tetragonal TiCoAgAl (space group P4mm, no. 99), -3.6% biaxial strain in the (001) plane by DFT-PBEsol (remark: without LO-TO splitting) => highest zone-center phonon frequency 317 cm⁻¹
matlockite-type BaFCl by DFT-r2SCAN => mean electron effective mass 0.55 electron masses
orthorhombic Fe3CoNi2 (space group Pmmm, no. 47), at 5 GPa by DFT-PBE => volume 11.1 Å³ per atom
LiAsO3 (space group R-3c) by DFT-PBEsol => bulk modulus 46 GPa
LaPt5 (space group P6/mmm), +0.8% uniaxial strain along [1-100] by DFT (LDA) => calculated band gap 0.00 eV [experiment: unstrained LaPt5 (CaCu5 type, P6/mmm): band gap 0 eV (a metal, no gap)]
orthorhombic germanium monosulfide (space group Pnma, no. 62), +3% biaxial strain in the (100) plane by rev-vdW-DF2 => volume 21.8 Å³ per atom [experiment: unstrained GeS (Pnma): volume 20.48 Å³/atom (diffraction)]
Bi3Sb3SeS2Te6, sheet, -1.6% biaxial strain in its plane by PBE+D3(BJ) (remark: doubtful) => ionization potential 4.89 eV
orthorhombic SrTiO3 (strontium titanate) (space group Amm2, no. 38) by SCAN => mean electron effective mass 0.62 electron masses [experiment: SrTiO3 (phase not stated): electron mass 4.9 m_e (5.3e+20 carriers per cm³, 4.2 K, density-of-states, all ellipsoids, n-type hydrogen-reduced, magnetic susceptibility)]
tetragonal Cu2GeSnO4 (space group P4mm, no. 99), on the lattice of Cu2CdSnO4 by rev-vdW-DF2 => mean distance to the nearest neighbour 2.014 Å, mean distance from the Ge site to its 4 nearest neighbours 2.143 Å
KNbS3 (space group R3m) by SevenNet-l3i5+D3(BJ) (machine-learned potential) (remark: without LO-TO splitting) => highest zone-center phonon frequency 407 cm⁻¹
trigonal Ta3Nb3CN2 (space group P3m1, no. 156) by MACE-MPA-0 (machine-learned potential) => shear modulus (Hill average) 78.27 GPa, Young's modulus (Hill average) 214.1 GPa, elastic constant C11 413.0 GPa, elastic constant C12 174.3 GPa, elastic constant C13 198.0 GPa, elastic constant C33 470.9 GPa
monoclinic PbCdS2O6 (space group Pm, no. 6) by DFT-PBEsol => lattice constant a 4.363 Å, lattice constant b 5.236 Å, lattice constant c 6.210 Å, density 5.918 g/cm³, mean distance to the nearest neighbour 1.731 Å, β of the conventional cell 108.4 °